Simulation summary

At the PBEsol+D3 level, Al (space group Fm-3m) (-2.4% uniaxial strain along [111]) (remark: doubtful: the k-mesh, or the interpolation on it, may be too coarse) shows a V/N of 16 Å³ per atom. When unstrained Al (Fm-3m) is measured, the volume is 16.60 Å³/atom (diffraction). At the r²SCAN0 level, monoclinic SrCa3Sn2O8 (space group Pm, no. 6) shows a V/N of 13 Å³ per atom.